DFT results

compound & symmetry & method & volume [Å³/atom] & experiment \\
\hline
LaRu2Al2B & P4/mmm & SCAN & 16.6 & volume 16.73 Å³/atom (295 K, diffraction) \\